DFT results

At the Stillinger-Weber (force field) level, monoclinic ordered Zn₀.₃₇₅Hg₀.₆₂₅S in Pm shows a cell volume per atom of 23.0 Å3/atom. According to MACE-MPA-0 (machine-learned potential), orthorhombic PdCuPTe₂ in Cmc2₁ has a cell volume per atom of 22.6 Å3/atom. According to MACE-MPA-0 (machine-learned potential), rhombohedral PbGe₈C in R3m has a cell volume per atom of 22.8 Å3/atom. According to r²SCAN, tetragonal Ni₈Al in I4/mmm has a cell volume per atom of 10.7 Å3/atom. According to GGA-PBEsol, monoclinic Rh₆PdCu in C2 has a cell volume per atom of 13.4 Å3/atom. According to GGA-PBEsol, orthorhombic CdHg₂Se₃ in F222 has a cell volume per atom of 22.6 Å3/atom. According to r²SCAN, K2NiF4-type Ca₂GeO₄ in I4/mmm (ε_[110] = +1%, uniaxial) has a cell volume per atom of 11.8 Å3/atom. Measurements on unstrained Ca2GeO4 (Pnma) find a volume of 14.46 Å³/atom (295 K, diffraction). According to r²SCAN, orthorhombic Zr₃Mo₁₃ in Amm2 has a cell volume per atom of 16.6 Å3/atom.